Calculated properties

| Compound | Space group | observed | Theory | Result |
|---|---|---|---|---|
| AuVF₇ | No. 6 | - | r2SCAN+U | largest atomic moment 0.29 μB; magnetisation 0.00 T; lead of parallel spins over the best other order -14.6 meV per magnetic atom |
| U₄FeSi₃ | No. 8 | - | r²SCAN | largest atomic moment 2.20 μB; magnetisation 0.04 T; size of the spin polarisation at Fermi level 2 %; lead of parallel spins over the best other order -14.9 meV per magnetic atom |
| FeCuSb | No. 129 | ordered moment 1.5 μB (for Fe, neutron powder diffraction), saturation moment per atom 0.5667 μB (polycrystal, 2 K, SQUID magnetometry) | PBE | largest atomic moment 2.43 μB; magnetisation 0.56 T; size of the spin polarisation at Fermi level 8 %; lead of parallel spins over the best other order 29 meV per magnetic atom |
| GdV₂Ru₄Si₂ | No. 129 | - | r²SCAN | largest atomic moment 7.06 μB; magnetisation 0.00 T; size of the spin polarisation at Fermi level 0.0 %; lead of parallel spins over the best other order -1 meV per magnetic atom |